We ran DFT-PBEsol on RuO2 (I41/amd) and found that its E<sub>f</sub> is -0.9 eV/atom. Measurements on RuO2 (P42/mnm) find a formation enthalpy of -305.1 kJ/mol (298 K, Kubaschewski thermochemical tables).
We ran DFT-PBE on trigonal ordered Si<sub>0.5</sub>Sn<sub>0.5</sub> (P3m1) ((0001)-plane biaxial strain: -1%) (remark: doubtful: the gap is so narrow that the bands may be inverted) and found that its electron effective mass is 0.16 m_e.
We ran DFT-PBEsol on orthorhombic Cs<sub>2</sub>PtI<sub>3</sub>F<sub>3</sub> (Fmm2) and found that its E<sub>f</sub> is -1.5 eV/atom.
We ran DFT (LDA) on rhombohedral Au<sub>4</sub>InAg (R3) and found that its calculated electronic band gap is 0.0 eV.
We ran optB88-vdW on corundum-type Ga<sub>2</sub>O<sub>3</sub> ((0001)-plane biaxial strain: +1.5%) and found that its electron effective mass is 0.21 m_e. Experiment gives Ga2O3 (alpha (corundum, rhombohedral), R-3c) an electron mass of 0.316 m_e (film, along c, infrared ellipsometry).
When L10 TiGa (P4/mmm) (-2.4% uniaxial strain along [001]) is calculated with DFT (r2SCAN), the density of electronic states g(E) within roughly 0.2 eV on either side of the Fermi level is 0.645 states/eV per atom, the average band velocity magnitude at E<sub>F</sub> is 4.614 10⁵ m/s, the energy difference ΔE with respect to the unstrained lattice is 4.422 meV per atom and the uniaxial tensile stress (negative in compression) is -3.248 GPa.
When tetragonal MgY<sub>2</sub>O<sub>4</sub> (I4/mmm) (pressure: 2 GPa) is calculated with DFT (r2SCAN), the lattice parameter a is 3.745 angstrom, the lattice parameter c is 11.74 angstrom, the calculated density is 5.368 g/cm³, the average distance from each atom to its closest neighbor is 2.023 angstrom, the min. O–1NN distance is 1.873 angstrom and the largest O–ligand distance in the first coordination shell is 2.151 angstrom.
When hexagonal WMoSe<sub>2</sub>Te<sub>2</sub> (P-6m2) is calculated with revPBE, the directional harmonic mean hole mass ⟨1/m<sub>h</sub>*⟩⁻¹ is 1.017 m_e.
We ran PBE+D2 on tetragonal AgAlSi<sub>2</sub>N<sub>4</sub> (I-4) (remark: doubtful: it includes the strain energy of another functional's geometry) and found that its E<sub>f</sub> is -0.9 eV/atom.
We ran PBE+D3 on monoclinic ordered In<sub>0.4</sub>Ga<sub>0.6</sub>N (C2) and found that its electron effective mass is 0.07 m_e.
When trigonal MgCdZnO<sub>3</sub> (P3m1) ((11-20)-plane biaxial strain: -1%) is calculated with DFT (r2SCAN), the mean atomic volume is 11 Å³/atom.
When tetragonal HfZrTi<sub>2</sub>O<sub>8</sub> (I-4) is calculated with DFT-PBEsol, the mean atomic volume is 11 Å³/atom.
When Cd4Zn4STe7 (Cm) is calculated with DFT-PBE, the electron effective mass is 0.07 m_e.
When tetragonal GdRe<sub>4</sub>Si<sub>2</sub> (P4<sub>2</sub>/mnm) is calculated with PBE+U, the E<sub>f</sub> is -0.4 eV/atom.
We ran PW91 on rhombohedral InAlPSb (R3m) and found that its density of electronic states g(E) within roughly 0.2 eV on either side of the Fermi level is 0.074 states/eV per atom.
When B2 CoAl (Pm-3m) is calculated with DFT (r2SCAN), the density of electronic states g(E) within roughly 0.2 eV on either side of the Fermi level is 0.355 states/eV per atom and the average band velocity magnitude at E<sub>F</sub> is 3.292 10⁵ m/s.
When hexagonal NbCrN<sub>2</sub> (P-6m2) is calculated with DFT-PBEsol, the mean atomic volume is 9 Å³/atom.
We ran DFT (r2SCAN) on monoclinic HfMoN<sub>2</sub>O<sub>2</sub> (C2/m) and found that its mean atomic volume is 14 Å³/atom.
When monoclinic RuO<sub>4</sub> (C2/c) (uniaxial [001] strain of -0.8%) is calculated with PET-OMAD-S+D3(BJ) (machine-learned potential), the energy difference ΔE with respect to the unstrained lattice is 0.029 meV per atom and the uniaxial tensile stress (negative in compression) is -0.107 GPa.
When rhombohedral Co<sub>3</sub>NiGeSi<sub>3</sub> (R3) ((0001)-plane biaxial strain: +1%) is calculated with DFT-PBEsol, the mean atomic volume is 11 Å³/atom.
We ran DFT (LDA) on orthorhombic ordered LaMg<sub>1.5</sub>Cd<sub>2.5</sub> (Amm2) (remark: doubtful: it includes the strain energy of another functional's geometry) and found that its E<sub>f</sub> is -0.2 eV/atom.
We ran DFT-PBEsol on Bi2AlN3 (P-3m1) (at 3 GPa) (remark: without LO-TO splitting) and found that its maximum zone-center phonon frequency (no LO-TO splitting) is 487 1/cm.
When spinel Mg<sub>2</sub>GeO<sub>4</sub> is calculated with rev-vdW-DF2, the calculated electronic band gap is 3.4 eV. In the lab, Mg2GeO4 (spinel, Fd-3m) shows an optical gap of 5.1 eV (film, spectroscopic ellipsometry).
We ran DFT-PBE on Ba2ZrPbO6 (Fm-3m) (-3% biaxial strain in the (001) plane, other dimensions held) (remark: doubtful) and found that its electron effective mass is 0.38 m_e.